SevenNet-l3i5+D3(BJ) (machine-learned potential) predicts that LiNaTa2O6 (P4/mmm) has a shear modulus (VRH average) of 101.9 GPa, a modulus of elasticity (Hill average) of 261.5 GPa, a C11 of 455.6 GPa, a C12 of 73.76 GPa, a C13 of 72.57 GPa and a C33 of 459.5 GPa.
WC predicts that CdCu3S4 (P3m1) has an electronic density of states near the Fermi level (within about 0.4 eV) of 0.666 states/eV per atom.
BLYP gives Mg6SSe5 (R3, No. 146) a hole effective mass (harmonic mean over directions) of 0.652 mₑ.
SevenNet-0 (machine-learned potential) predicts that Sr4RuIrO8 (strontium ruthenium iridium oxide) (C2/m, No. 12) (remark: without LO-TO splitting) has a highest phonon wavenumber at q = 0 (without LO–TO splitting) of 583 cm-1.
BLYP predicts that W2MoSi6 (tungsten molybdenum silicide) (C2/m, No. 12) (uniaxial ε_[001] = +2.4%, ε⊥ = 0) (remark: doubtful) has an electronic density of states near the Fermi level (within about 0.2 eV) of 0.088 states/eV per atom.
DFT-PBEsol gives rutile GeO2 (P42/mnm, No. 136) (+0.8% strain applied along the [100] axis) a c-axis length of 2.883 Å, a mass density of 6.127 g cm⁻³, a ⟨dNN⟩ of 1.885 Å, a minimum first-shell distance around Ge of 1.885 Å, a longest Ge–neighbour distance in the first coordination sphere of 1.922 Å and a mean strain normal to the load axis of -0.262 %. Measurements on unstrained GeO2 (rutile, P42/mnm) find a = 4.395, c = 2.859 Å and a density of 6.28 g/cm³ (298 K).
DFT-PBEsol gives a two-dimensional crystal of ordered In0.5Ga0.5S (in the InGaSe2 lattice) a ⟨dNN⟩ of 2.472 Å, an out-of-plane distance between the outermost atoms of 4.744 Å and an average S-site bond length (3 nearest neighbors) of 2.472 Å.
DFT-PBEsol gives ordered LiTa0.5Nb0.5Se3 (R3, No. 146) an electron band mass of 0.38 mₑ.
MACE-MPA-0 (machine-learned potential) predicts that ZrAgZnC2 (I-4m2) (at 3 GPa) has a lowest optical phonon frequency at Γ (imaginary shown as negative) of 43.62 cm-1.
MACE-MPA-0 (machine-learned potential) gives HfSi2N4 (Pm, No. 6) a V/N of 12.3 Å3/atom.
DFT-PBE gives Ga3Sb2As (Imm2) a mass density of 5.241 g cm⁻³, a ⟨dNN⟩ of 2.564 Å, a unit cell dimension a of 4.295 Å, a lattice constant b of 12.86 Å, a c-axis length of 6.051 Å and an average Sb-site bond length (4 nearest neighbors) of 2.679 Å.
DFT (r2SCAN) predicts that YScSi2O7 (C2, No. 5) ((001) plane strained biaxially by +2.4%) has a total (electronic + ionic) dielectric constant of 10.4.
DFT (r2SCAN) gives Ti3MoN2 (titanium molybdenum nitride) (Imm2, No. 44) (+1.5% strain applied along the [001] axis) a longest N–neighbour distance in the first coordination sphere of 2.091 Å and a mean strain normal to the load axis of -0.325 %.
RPBE predicts that SnZnTe2 (I4/mcm) has an electronic density of states near the Fermi level (within about 0.4 eV) of 0.481 states/eV per atom.
DFT-PBE gives Hf9Mo3CrAs (hafnium molybdenum chromium arsenide) (P63/mmc, No. 194) a V/N of 19.9 Å3/atom.
PET-OMat-S (machine-learned potential) predicts that CuInSe2 (P-4m2) has a V/N of 25.4 Å3/atom. Measurements on CuInSe2 (I-42d) find a volume of 24.29 Å³/atom (diffraction).
rigid-ion Morse (force field) predicts that MgCoO2 (magnesium cobalt oxide) (Pmmm, No. 47) ((100) plane strained biaxially by -1%) has a V/N of 9.4 Å3/atom.
r2SCAN+rVV10 predicts that intermetallic Ag3Cu2NiSn2 (Pmm2, No. 25) ((001) plane strained biaxially by -1.5%) has an electronic density of states near the Fermi level (within about 0.2 eV) of 0.329 states/eV per atom.
r2SCAN+D3(BJ)-ATM+SOC predicts that LaThW2B8 (lanthanum thorium tungsten boride) (Amm2, No. 38) ((001) plane strained biaxially by -0.75%) has a theoretical bandgap energy of 0.00 eV.
PET-OMAD-S (machine-learned potential) gives intermetallic Ag3Cu3Sn2 (Pm, No. 6) a shear modulus (VRH average) of 29.22 GPa and a modulus of elasticity (Hill average) of 80.05 GPa.
r2SCAN+rVV10 predicts that WSTe (R3m, No. 160) (in the ReSTe lattice) has a theoretical Eg^dir of 1.673 eV.
r2SCAN+rVV10 predicts that intermetallic Au4In3Sn (Pmm2, No. 25) (-1.2% strain applied along the [001] axis) (remark: doubtful) has an E(ε) − E(0) of 0.684 meV atom⁻¹.
PET-OMat-S+D3(BJ) (machine-learned potential) gives CuBiCl4 (C2/m) a formation enthalpy of -0.94 eV per atom.
DFT-PBE predicts that GaAl6As6Sb (R3m, No. 160) has a unit cell dimension a of 4.106 Å, a c-axis length of 70.40 Å, a mass density of 3.891 g cm⁻³, a ⟨dNN⟩ of 2.494 Å, a minimum first-shell distance around Al of 2.482 Å and a longest Al–neighbour distance in the first coordination sphere of 2.596 Å.